Calculated properties

| Compound | Symmetry | Case | Method | Computed direct gap E_g,dir [eV] | measured |
|---|---|---|---|---|---|
| B20 RuGe | P213, no. 198 | - | r2SCAN meta-GGA | 0.288 | band gap 0.15 eV (B20 cubic, ceramic, electrical resistivity) |
| tetragonal AuI (aurous iodide) | P42/ncm, no. 138 | +4.5% (001) biaxial strain | GW (G₀W₀@PBE) | 2.949 | - |
| GeSi11 | Cm | - | PBE0@PBE | 1.849 | - |
| trigonal KTlCl2 | P-3m1, no. 164 | - | GW (G₀W₀@PBE) | 5.560 | - |
| wurtzite indium monophosphide | - | - | B3PW91 | 1.791 | InP (P63mc): band gap 1.42 eV (nanostructure, 300 K, photoluminescence) |
| monoclinic ordered In0.875Al0.125P0.25As0.75 | Pm, no. 6 | under 4 GPa pressure | HSE03 | 0.894 | - |
| monoclinic CSi3O8 | C2/m, no. 12 | - | r2SCAN meta-GGA | 3.503 | - |
| zinc-blende tin monocarbide | - | - | GW (G₀W₀@PBE) | 1.280 | - |
| orthorhombic Ga4Al2P5As | Pmm2, no. 25 | -1.5% axial strain along [010] at fixed cross-section | PBE0@PBE | 2.767 | - |
| orthorhombic HfGeO4 (hafnium germanate) | Cmmm, no. 65 | +3.6% [001]/[100] shear strain | PW91 | 1.613 | - |
| monoclinic Zn3P2O8 | C2/c, no. 15 | - | HSE06@PBE | 5.303 | - |
| monoclinic Ga2Al4As3Sb3 | Cm, no. 8 | - | mBJ | 1.057 | - |